How well do first-principles methods describe NbCl5 (P21/c)?

Volume. Calculations give 27.13 Å³/atom with optB88-vdW, 29.13 Å³/atom with r2SCAN+D3(BJ), 29.56 Å³/atom with r2SCAN+D3(BJ)-ATM, 29.62 Å³/atom with PBE+D3(BJ) and 26.14 Å³/atom with r2SCAN+rVV10. Measurements give 26.72 Å³/atom (diffraction).